According to r²SCAN, argyrodite-type Ag₈SiS₆ (Pna2₁, #33) (remark: it relaxed far from the starting structure) has a volume of 20 Å³ per atom. Experimentally, it has a volume of 19.59 Å³/atom (diffraction).

At the r²SCAN+D3 level, ferroelectric NaNO₂ shows a volume of 13 Å³ per atom. Experiment gives NaNO2 (Imm2) a volume of 13.83 Å³/atom (diffraction).

According to revPBE, LuCo₃B₂ (P6/mmm, #191) has a volume of 11 Å³ per atom. Experimentally, it has a volume of 10.77 Å³/atom (diffraction).

According to revPBE+D3, cotunnite-type SnCl₂ (Pnma, #62) has a volume of 26 Å³ per atom. Experimentally, it has a volume of 26.49 Å³/atom (diffraction).

According to SCAN, CaAl4O7 (C2/c) has a volume of 12 Å³ per atom. In experiments on CaAl4O7 (C2/c), the volume is 12.43 Å³/atom (diffraction).

At the r²SCAN+D3 level, rock-salt SrO (Fm-3m) shows a volume of 17 Å³ per atom. Experiment gives it a volume of 17.18 Å³/atom (diffraction).

According to OFR2, HoIr2 (Fd-3m) has a volume of 17 Å³ per atom. When it is measured, the volume is 17.51 Å³/atom (diffraction).

At the MACE-MPA-0 (a learned potential that was trained on PBE), at its own relaxed structure and not DFT's level, Ni₃B (Pnma, #62) shows a volume of 9 Å³ per atom. Experiment gives Ni3B (Pnma) a volume of 9.48 Å³/atom (293 K, diffraction).